crystal & space group & theory & remark & result & experiment \\
\hline
Au₂Mn & Cmcm, No. 63 & r2SCAN+rVV10 & - & largest atomic moment 4.22 μB; magnetisation 0.00 T; size of the spin polarisation at Fermi level 0.00 %; lead of parallel spins over the best other order -73.4 meV per magnetic atom & Au2Mn (I4/mmm): ordered moment 3.6 μB (powder, for Mn, 0 K, neutron diffraction); Au2Mn (tetragonal, I4/mmm): saturation moment per atom 1.13 μB (in a saturating field, field-induced ferromagnetic state, fields up to 300 kOe, pulsed-field magnetization) \\
Ni2RhPd2 & R-3m & r2SCAN meta-GGA & the magnetic order is undecided & largest atomic moment 1.07 μB; magnetisation 0.54 T; size of the spin polarisation at Fermi level 45 %; lead of parallel spins over the best other order 0.0 meV per magnetic atom & - \\
Fe₃Sb₂ & P6̄m2, No. 187 & r2SCAN+rVV10 & - & largest atomic moment 2.81 μB; magnetisation 1.05 T; size of the spin polarisation at Fermi level 40 %; lead of parallel spins over the best other order 22 meV per magnetic atom & - \\
CdInSnMoO6 & R3 & r2SCAN+U & - & largest atomic moment 1.80 μB; lead of parallel spins over the best other order -1.1 meV per magnetic atom & - \\
Fe₃MnTiZr & R3m, No. 160 & r2SCAN meta-GGA & - & largest atomic moment 2.87 μB; magnetisation 0.95 T; size of the spin polarisation at Fermi level 0.00 % & - \\
Pb2F3 & Im-3m & r2SCAN+rVV10 & the magnetic order is undecided & largest atomic moment 0.07 μB; magnetisation 0.03 T; size of the spin polarisation at Fermi level 54 % & - \\
Sc₂FeCuO₆ & Ibca, No. 73 & r2SCAN+U & - & largest atomic moment 3.88 μB; magnetisation 0.00 T; lead of parallel spins over the best other order -9 meV per magnetic atom & - \\
Mo₂NF₃ & Amm2, No. 38 & r2SCAN+U & - & largest atomic moment 1.55 μB; magnetisation 0.00 T & - \\
Nb₂Ti₃Sb & P3̄m1, No. 164 & r2SCAN meta-GGA & - & largest atomic moment 0.89 μB; magnetisation 0.00 T; size of the spin polarisation at Fermi level 0.00 % & - \\
PdLi₁₅Te₈ & F4̄3m, No. 216 & r2SCAN meta-GGA & - & largest atomic moment 0.45 μB; magnetisation 0.02 T; size of the spin polarisation at Fermi level 92 %; lead of parallel spins over the best other order 15 meV per magnetic atom & - \\
Tc₄Sr₃O₁₂ & R3̄m, No. 166 & r2SCAN meta-GGA & - & largest atomic moment 1.19 μB; magnetisation 0.00 T; size of the spin polarisation at Fermi level 0.00 % & - \\
Mg3MnScN4 & P2/c & HSE06 hybrid DFT & - & largest atomic moment 3.09 μB; magnetisation 0.00 T; lead of parallel spins over the best other order -200 meV per magnetic atom & - \\
MnTe₂ & Fd3̄m, No. 227 & r2SCAN meta-GGA & - & largest atomic moment 3.68 μB; magnetisation 0.43 T; size of the spin polarisation at Fermi level 64 %; lead of parallel spins over the best other order 47 meV per magnetic atom & MnTe2 (pyrite, Pa-3): ordered moment 5 μB (for Mn) \\
NiRuO₄H & Pm, No. 6 & r2SCAN+U & - & largest atomic moment 1.57 μB; magnetisation 0.18 T; size of the spin polarisation at Fermi level 3 %; lead of parallel spins over the best other order -150 meV per magnetic atom & - \\
Pd2CoSb & I4/mmm & r2SCAN meta-GGA & - & largest atomic moment 2.11 μB; magnetisation 0.00 T; size of the spin polarisation at Fermi level 0.00 %; lead of parallel spins over the best other order -33 meV per magnetic atom & - \\
TlMnAs & P4/nmm, No. 129 & r2SCAN meta-GGA & - & largest atomic moment 3.89 μB; magnetisation 0.00 T; size of the spin polarisation at Fermi level 0.00 %; lead of parallel spins over the best other order -364 meV per magnetic atom & - \\
K₂CoSe₂O₆ & C2/m, No. 12 & r2SCAN+U & the magnetic order is undecided & largest atomic moment 2.66 μB; magnetisation 0.19 T; lead of parallel spins over the best other order 0.0 meV per magnetic atom & - \\
NiCrGd₂Si₄ & Pmmn, No. 59 & r2SCAN meta-GGA & - & largest atomic moment 7.10 μB; magnetisation 0.00 T; size of the spin polarisation at Fermi level 0.00 %; lead of parallel spins over the best other order -107 meV per magnetic atom & - \\
RuCo₅La₄ & C2/m, No. 12 & DFT (PBEsol) & - & largest atomic moment 0.99 μB; magnetisation 0.00 T; size of the spin polarisation at Fermi level 0.00 %; lead of parallel spins over the best other order -12 meV per magnetic atom & - \\
RuY₃GdI₅ & P4₂/nnm, No. 134 & r2SCAN meta-GGA & - & largest atomic moment 7.08 μB; magnetisation 0.00 T; lead of parallel spins over the best other order -14 meV per magnetic atom & - \\
MoFeCsO₅ & P3₁, No. 144 & r2SCAN meta-GGA & - & largest atomic moment 3.47 μB; magnetisation 0.00 T; lead of parallel spins over the best other order -318 meV per magnetic atom & - \\
RuLaF₇ & P2₁/c, No. 14 & r2SCAN+rVV10 & the magnetic order is undecided & largest atomic moment 1.15 μB; magnetisation 0.00 T; lead of parallel spins over the best other order 0.0 meV per magnetic atom & - \\
HfFeCo2 & P4/mmm & r2SCAN meta-GGA & - & largest atomic moment 3.19 μB; magnetisation 1.18 T; size of the spin polarisation at Fermi level 8 %; lead of parallel spins over the best other order 98 meV per magnetic atom & - \\
FeAl2Ge & I4mm & r2SCAN meta-GGA & - & largest atomic moment 2.02 μB; magnetisation 0.00 T; size of the spin polarisation at Fermi level 0.00 %; lead of parallel spins over the best other order -75 meV per magnetic atom & - \\
CuWNO6 & P-1 & r2SCAN+rVV10 & the magnetic order is undecided & largest atomic moment 0.69 μB; magnetisation 0.08 T; lead of parallel spins over the best other order 0.0 meV per magnetic atom & - \\
Ca2FeGeO6 & P21/c & r2SCAN meta-GGA & - & largest atomic moment 3.10 μB; magnetisation 0.00 T; lead of parallel spins over the best other order -18 meV per magnetic atom & - \\
Cu5MgO8 & P-1 & r2SCAN meta-GGA & - & largest atomic moment 0.48 μB; magnetisation 0.00 T; lead of parallel spins over the best other order -17 meV per magnetic atom & - \\
YNiO3 & P21/c & r2SCAN+U & - & largest atomic moment 1.48 μB; magnetisation 0.22 T; lead of parallel spins over the best other order 29 meV per magnetic atom & ordered moment 1.4 μB (monoclinic perovskite, for Ni, Ni2+ site of charge-disproportionated structure) \\
Ni₈Mn₇TiAs₈ & F4̄3m, No. 216 & r2SCAN meta-GGA & - & largest atomic moment 3.80 μB; magnetisation 0.95 T; size of the spin polarisation at Fermi level 97 %; lead of parallel spins over the best other order 62 meV per magnetic atom & - \\
BeMn₆Nb₆Si₄B & P6̄2m, No. 189 & r2SCAN meta-GGA & - & largest atomic moment 2.89 μB; magnetisation 0.00 T; size of the spin polarisation at Fermi level 0.00 %; lead of parallel spins over the best other order -14 meV per magnetic atom & - \\
NiCoY₂ & I4₁md, No. 109 & r2SCAN meta-GGA & - & largest atomic moment 1.52 μB; magnetisation 0.00 T; size of the spin polarisation at Fermi level 0.00 %; lead of parallel spins over the best other order -19 meV per magnetic atom & - \\
NiIr2O5 & Cc & r2SCAN+U & - & largest atomic moment 1.63 μB; magnetisation 0.00 T; lead of parallel spins over the best other order -20 meV per magnetic atom & - \\